DFT results

| formula | space group | system | measured | theory | remark | result |
|---|---|---|---|---|---|---|
| Ca3SeTe2 | #164 | at the lattice parameters of Ca3STe2 | - | DFT-LDA | - | calculated smallest direct gap 2.299 eV |
| CI4 | I-42m | -1.6% uniaxial strain along [110] | - | B3LYP | - | calculated smallest direct gap 2.424 eV |
| Cu2HgSnSTe3 | #8 | uniaxial strain ε = +3% along [010] | - | hybrid DFT (HSE06) | doubtful | calculated smallest direct gap 0.365 eV |
| Cd6S5Te | #146 | +1% strain along the [1-100] axis, no transverse cell relaxation | - | EV93 | - | calculated smallest direct gap 1.551 eV |
| 3R delafossite YCuO2 | - | - | - | GW (G0W0 from PBE) | - | calculated smallest direct gap 3.852 eV |
| SrPtO3 (strontium platinum oxide) | #182 | - | - | DFT (r2SCAN) | - | calculated smallest direct gap 2.588 eV |
| Kr | #225 | - | Kr (solid, Fm-3m): band gap 11.6 eV (single crystal) | GW (G0W0 from HSE06) | - | calculated smallest direct gap 11.79 eV; median energy of the optical transitions 17.46 eV |
| Ga4B3P7 | #146 | at the lattice parameters of Ga4B3As7 | - | DD-r2SCANH | - | calculated smallest direct gap 2.849 eV |
| YNiSb (yttrium nickel antimonide) | #216 | - | - | r2SCANh | - | calculated smallest direct gap 1.644 eV |
| α-SnSe | Pnma | -1.5% uniaxial strain along [001] | unstrained SnSe (orthorhombic (GeS-type, Pnma)): smallest direct gap 1.07 eV (single crystal, 20 K, photoreflectance) | r2SCANh | - | calculated smallest direct gap 1.517 eV |
| C2H6Hg | #14 | - | - | DD-RSH-CAM | - | calculated smallest direct gap 6.969 eV |
| Rb2SrSn2S4 (rubidium strontium tin sulfide) | #12 | (001) in-plane biaxial strain of +1% | - | hybrid DFT (HSE06) | - | calculated smallest direct gap 1.499 eV; energy relative to the unstrained cell 0.789 meV/atom; mean in-plane stress, positive in tension 0.450 GPa |